First-principles data

With optB88-vdW, we obtain for Cu2Co (Fm-3m, cubic) (remark: doubtful: it includes the strain energy of another functional's geometry) a heat of formation of 0.8 eV/atom.
With PET-OMat-S (machine-learned potential), we obtain for Ni12CoFeMn2 (I4/mmm, tetragonal) a heat of formation of -0.1 eV/atom.
With DFT-PBEsol, we obtain for Mg2AsCl (P3m1, trigonal) a heat of formation of -1.0 eV/atom.
With LAK, we obtain for SnZrSr2O6 (Amm2, orthorhombic) (remark: doubtful: it includes the strain energy of another functional's geometry) a heat of formation of -3.1 eV/atom.
With RPBE, we obtain for Pb3Sn2Si3 (P3m1, trigonal) a heat of formation of 0.3 eV/atom.
Calculations on CuNi (Cmmm, orthorhombic) with LAK (remark: doubtful: it includes the strain energy of another functional's geometry) yield a heat of formation of 0.1 eV/atom.
With MACE-MPA-0 (machine-learned potential), we obtain for ceria (cerium(IV) oxide) (Fm-3m, cubic) a heat of formation of -3.6 eV/atom. In the lab, it shows a formation enthalpy of -1083 kJ/mol (298.15 K).
Calculations on Zn2ScS3F (P-6m2, hexagonal) with DFT-PBEsol yield a heat of formation of -1.5 eV/atom.
With SCAN, we obtain for Sn5MgO6 (Cm, monoclinic) (remark: doubtful: it includes the strain energy of another functional's geometry) a heat of formation of -1.6 eV/atom.
With SevenNet-0 (machine-learned potential), we obtain for VHfSe4 (Pc, monoclinic) a heat of formation of -0.9 eV/atom.
With SCAN, we obtain for GeAl2 (P-3m1, trigonal) (remark: doubtful: it includes the strain energy of another functional's geometry) a heat of formation of 0.1 eV/atom.
Calculations on PbZnTe2 (R-3m) with DFT-r2SCAN yield a heat of formation of -0.3 eV/atom.
With PET-OMat-S (machine-learned potential), we obtain for L12 AuCu3 (Pm-3m, cubic) a heat of formation of 0.0 eV/atom. Experimentally, AuCu3 (Pm-3m) has a formation enthalpy of -29 kJ/mol (320 K).
Calculations on Ni3CoSiGe3 (Pm, monoclinic) with DFT-PBEsol yield a heat of formation of -0.4 eV/atom.
Calculations on Cr4FeCdS8 (F-43m, cubic) with DFT-PBEsol (remark: not the ground state) yield a heat of formation of -0.6 eV/atom.
Calculations on tantalum arsenide (TaAs) (P6_3/mmc, hexagonal) with r2SCAN+rVV10 (remark: doubtful: it includes the strain energy of another functional's geometry) yield a heat of formation of -0.5 eV/atom.
Calculations on K3LaBr6 (Fm-3m) with DFT-PBEsol yield a heat of formation of -1.9 eV/atom.
Calculations on Hf2SrBa3O8 (Amm2, orthorhombic) with MACE-MPA-0 (machine-learned potential) yield a heat of formation of -3.3 eV/atom.
With DFT (LDA), we obtain for ReSnS4 (P2/m, monoclinic) (remark: doubtful: it includes the strain energy of another functional's geometry) a heat of formation of -0.4 eV/atom.
With DFT (LDA), we obtain for NbHf4CrN6 (P-3m1, trigonal) (remark: doubtful: it includes the strain energy of another functional's geometry) a heat of formation of -2.0 eV/atom.
With DFT-r2SCAN, we obtain for NiFe (R-3m) (remark: doubtful: it includes the strain energy of another functional's geometry) a heat of formation of 0.0 eV/atom.
Calculations on Ca2BVO6 (R3, rhombohedral) with rev-vdW-DF2 (remark: doubtful: it includes the strain energy of another functional's geometry) yield a heat of formation of -2.8 eV/atom.
Calculations on Al3As2Sb (P3m1, trigonal) with r2SCAN+rVV10 yield a heat of formation of -0.4 eV/atom.
With PBE+D3(BJ), we obtain for Au3La (P4/mmm) (remark: doubtful: it includes the strain energy of another functional's geometry) a heat of formation of -0.5 eV/atom.
Calculations on PdNi3Si4 (Amm2) with DFT-PBEsol yield a heat of formation of -0.5 eV/atom.
With PBE+D4, we obtain for LaSbN2Cl2 (Pmm2, orthorhombic) a heat of formation of -0.7 eV/atom.
Calculations on ReSTe (P6_3mc, hexagonal) with vdW-DF yield a heat of formation of 0.0 eV/atom.
Calculations on MoNbZr2C4 (R3m, rhombohedral) with optB88-vdW yield a heat of formation of -0.7 eV/atom.
Calculations on MoW3Se6Te2 (Pmm2, orthorhombic) with optB88-vdW (remark: doubtful: it includes the strain energy of another functional's geometry) yield a heat of formation of -0.4 eV/atom.
With SCAN, we obtain for YAlN2 (P3m1) (remark: doubtful: it includes the strain energy of another functional's geometry) a heat of formation of -1.4 eV/atom.
Calculations on Bi2Sb4SeTe8 (Cm, monoclinic) with DFT (LDA) (remark: doubtful: it includes the strain energy of another functional's geometry) yield a heat of formation of -0.1 eV/atom.
Calculations on ScMg4Na (F-43m, cubic) with SevenNet-0 (machine-learned potential) yield a heat of formation of 0.1 eV/atom.